We ran HSE06+D3(BJ) on C4H8N2Se4 (space group C2/m) and found that its calculated Eg^dir is 1.176 eV. We ran PBEsol on Pd5Co (space group P-6m2) (under biaxial strain of +0.8% in the (0001) plane) and found that its unit cell dimension a is 2.735 Å, its cell parameter along the c axis is 13.11 Å, its ρ_calc is 11.56 g/cc, its mean nearest-neighbor separation is 2.643 Å, its minimum first-shell coordination distance d_min of Co is 2.551 Å and its maximum first-shell Co–neighbour separation r_max is 2.735 Å. We ran PBEsol on KHSeO3 (space group P-1) and found that its average volume per atom is 14.0 Å³ per atom. We ran HSE06 on RuZrTi2N4 (space group P-6m2) and found that its average volume per atom is 10.3 Å³ per atom. We ran MACE-MPA-0 (machine-learned potential) on Al3GaN2P2 (space group P3m1) and found that its average volume per atom is 15.6 Å³ per atom. We ran r2SCAN+D3(BJ) on C16H4I4As4 (space group P-1) (at 1.5 GPa) and found that its average volume per atom is 16.0 Å³ per atom. We ran SCAN+rVV10 on PtUAs2 (space group P4/nmm) and found that its density of states within about 0.2 eV of the Fermi energy is 1.814 states/eV per atom, its spin polarisation in the vicinity of the Fermi level is 79.07 % and its maximum site-projected spin moment is 1.600 μ_B. We ran HSE06 on RuCo2Ni2Si10 (space group R3m) (at 12 GPa) and found that its density of states within about 0.4 eV of the Fermi energy is 0.198 states/eV per atom. We ran rev-vdW-DF2 on Ba2SBr2 (space group R-3m) (at the lattice parameters of Pb2SBr2) and found that its K0 is 50 GPa. We ran PBEsol on B6P5As (space group Cm) (+3.38% shear strain between [001] and [010]) and found that its hole effective mass mh* harmonically averaged over directions is 0.272 m_e, its energy relative to the unstrained structure is 6.861 meV per atom and its stress in shear is 5.465 GPa. When Ga6Sr4O12S (space group I-43m) is calculated with HSE06, the calculated Eg^dir is 3.840 eV and the median energy of optical transitions is 10.32 eV. When LiO (space group Cmce) is calculated with r2SCAN, the calculated band gap is 3.67 eV. Experimentally, LiO (P63/mmc) has an optical gap of 3.0 eV (powder, 295 K, UV/Vis diffuse reflectance). We ran PBEsol on CdZnKBO3Cl2 (space group R3) (pressure: 0.5 GPa) and found that its average volume per atom is 21.6 Å³ per atom. We ran HSE06 on BeCd7S6Se2 (space group P3m1) (under biaxial strain of +2% in the (11-20) plane) and found that its out-of-plane strain ε⊥ for the (11-20) orientation is -2.121 %. We ran r2SCAN on NbAu (space group P4/mmm) and found that its elastic tensor component C13 is 168.8 GPa, its elastic tensor component C33 is 272.2 GPa, its elastic tensor component C44 is 116.5 GPa, its Poisson's ratio (Voigt–Reuss–Hill average) is 0.339, its isotropic aggregate VP is 4.528 km s⁻¹ and its polycrystalline transverse sound velocity is 2.233 km s⁻¹. We ran rVV10+SOC on VTiS2Se2 (space group P-3m1) and found that its total magnetic moment per atom is 0.13 μB per atom.